r2SCAN+U gives CaLaFeO4 in P4/nmm a max. atomic moment of 3.80 μ_B, a μ_0M of 0.00 T and an energy of the lowest non-ferromagnetic order relative to the ferromagnetic state of -235 meV per magnetic atom.

r2SCAN+U gives CaY2NiO5 in P21/c a max. atomic moment of 1.61 μ_B, a μ_0M of 0.00 T and an energy of the lowest non-ferromagnetic order relative to the ferromagnetic state of -7.8 meV per magnetic atom.

r2SCAN+rVV10 predicts that AuSnBO4 in P1 (remark: the magnetic order is undecided) has a max. atomic moment of 0.17 μ_B, a μ_0M of 0.00 T, an absolute spin polarisation at the Fermi level of 13 % and an energy of the lowest non-ferromagnetic order relative to the ferromagnetic state of 0.0 meV per magnetic atom.

r2SCAN+U predicts that Fe21Al9O40 in C2 has a max. atomic moment of 3.88 μ_B, a μ_0M of 0.08 T and an energy of the lowest non-ferromagnetic order relative to the ferromagnetic state of -131 meV per magnetic atom.

r2SCAN+rVV10 predicts that Au2RuO6 in P21/c has a max. atomic moment of 0.61 μ_B, a μ_0M of 0.00 T, an absolute spin polarisation at the Fermi level of 0.00 % and an energy of the lowest non-ferromagnetic order relative to the ferromagnetic state of -22 meV per magnetic atom.

r2SCAN+U+rVV10 gives MnRuO3(SO4) in P-3 (remark: the magnetic order is undecided) a max. atomic moment of 2.71 μ_B, a μ_0M of 0.11 T, an absolute spin polarisation at the Fermi level of 100 % and an energy of the lowest non-ferromagnetic order relative to the ferromagnetic state of -117 meV per magnetic atom.

r²SCAN gives Mn3Te4 in C2/m (remark: the magnetic order is undecided) a max. atomic moment of 4.30 μ_B, a μ_0M of 0.82 T, an absolute spin polarisation at the Fermi level of 99 % and an energy of the lowest non-ferromagnetic order relative to the ferromagnetic state of 0.0 meV per magnetic atom.

r2SCAN+rVV10 predicts that MnCuZnP2 in P3m1 has a max. atomic moment of 4.00 μ_B, a μ_0M of 0.63 T, an absolute spin polarisation at the Fermi level of 70 % and an energy of the lowest non-ferromagnetic order relative to the ferromagnetic state of 44 meV per magnetic atom.

r²SCAN predicts that Gd3O4 in P-3m1 (remark: the magnetic order is undecided) has a max. atomic moment of 7.68 μ_B, a μ_0M of 0.10 T, an absolute spin polarisation at the Fermi level of 52 % and an energy of the lowest non-ferromagnetic order relative to the ferromagnetic state of -4 meV per magnetic atom.

r2SCAN+U gives SrCuFeO3 in P4/nmm a max. atomic moment of 3.71 μ_B, a μ_0M of 0.00 T and an energy of the lowest non-ferromagnetic order relative to the ferromagnetic state of -158.7 meV per magnetic atom.

r²SCAN predicts that manganese monophosphide in P63/mmc has a max. atomic moment of 3.02 μ_B, a μ_0M of 0.00 T, an absolute spin polarisation at the Fermi level of 0.00 % and an energy of the lowest non-ferromagnetic order relative to the ferromagnetic state of -37 meV per magnetic atom. When MnP (Pnma) is measured, the ordered moment is 1.29 μB (for Mn) and the saturation moment per atom is 0.6 μB.

r2SCAN+U gives La5Mo2O12 in C2 a max. atomic moment of 1.04 μ_B and a μ_0M of 0.00 T.

r2SCAN+U predicts that CaFeVO4 in P21/c has a max. atomic moment of 3.97 μ_B, a μ_0M of 0.00 T and an energy of the lowest non-ferromagnetic order relative to the ferromagnetic state of -59.8 meV per magnetic atom.

r²SCAN predicts that Li2ReI6 in P-31m has a max. atomic moment of 1.99 μ_B, a μ_0M of 0.00 T and an energy of the lowest non-ferromagnetic order relative to the ferromagnetic state of -39.9 meV per magnetic atom.

HSE gives CsFeSiO4 in Pmc21 a max. atomic moment of 3.70 μ_B, a μ_0M of 0.00 T and an energy of the lowest non-ferromagnetic order relative to the ferromagnetic state of -277 meV per magnetic atom.

r2SCAN+rVV10 gives FeBSe3 in C2/m a max. atomic moment of 3.17 μ_B, a μ_0M of 0.00 T, an absolute spin polarisation at the Fermi level of 0.00 % and an energy of the lowest non-ferromagnetic order relative to the ferromagnetic state of -269 meV per magnetic atom.